First-principles data

When In2SSe (R3m) is calculated with HSE06@PBE, the calculated Eg^dir is 0.969 eV.
Experiment gives bulk Sb2Se3 (orthorhombic, Pnma) a smallest direct gap of 1.17 eV (298 K). When a 2D sheet of antimonselite (antimony triselenide) (layer count 2) is calculated with HSE06@PBE, the calculated Eg^dir is 1.358 eV.
Experimentally, Mg0.25Zn0.75O (alloy, wurtzite, P63mc) has a band gap of 3.8 eV (film, 300 K, optical absorption). We ran PBEsol on the (100) surface of MgZn3O4 (Imm2) (5.2 Å film) and found that its calculated Eg^dir is 1.359 eV.
We ran LDA on the (110) SSeSr2 surface (P4/mmm) (d_slab = 12.4 Å) and found that its calculated Eg^dir is 2.469 eV.